{"compound": "Bi2BaO4", "space_group": "C2/m, No. 12", "method": "DD-r²SCANH with spin-orbit coupling", "computed bandgap energy [eV]": 4.29}
{"compound": "Sr2Pd4Zn5", "space_group": "Fmmm", "system": "neutral Zn vacancy", "method": "r2SCAN", "ΔM_tot per vacancy [Bohr magnetons]": 0.00}
{"compound": "Bi2Sr2Te5", "space_group": "P-3m1, No. 164", "method": "HSE06", "remark": "without spin-orbit coupling", "computed bandgap energy [eV]": 1.00}
{"compound": "Al7In24YN32", "space_group": "P1, No. 1", "system": "(1-11)-oriented surface", "method": "r2SCAN", "surface energy [J/m^2]": 1.55}
{"compound": "Pb2SbI", "space_group": "R-3m, No. 166", "method": "HSE06", "computed bandgap energy [eV]": 0.16}
{"compound": "GaCdCuS3", "space_group": "C2221, No. 20", "system": "(310)-oriented surface", "method": "r2SCAN", "surface energy [J/m^2]": 0.50}
{"compound": "AlPd", "space_group": "R-3, No. 148", "method": "r²SCAN+rVV10", "theoretical density [g cm⁻³]": 7.79, "signed distance to the hull of all other phases (positive above) [meV atom⁻¹]": 6, "cohesive energy [eV/atom]": 5.01, "total DOS at the Fermi energy [per eV per atom]": 0.21, "lab value": "density = 7.75 g/cm³ (rhombohedral, 298 K, X-ray density, X-ray diffraction)"}
{"compound": "GaPt2Ca3", "space_group": "Fd-3m, No. 227", "method": "PBEsol", "formation energy per atom [eV/atom]": -0.68}
{"compound": "olivine-type beryllium aluminum oxide", "system": "(210)-oriented surface", "method": "r²SCAN+rVV10", "surface energy [J/m^2]": 2.40}
{"compound": "ZnTi5N6", "space_group": "C2/m", "method": "r²SCAN+rVV10", "formation energy per atom [eV/atom]": -1.69}
{"compound": "HgMgSi2P4", "space_group": "I-4, No. 82", "method": "TASK", "computed TASK band gap indirectness (E_dir − Eg) [eV]": 0.04}
{"compound": "triclinic bismuth niobate", "method": "r2SCAN", "average volume per atom [Å³ per atom]": 13.8, "lab value": "volume = 13.55 Å³/atom (diffraction)"}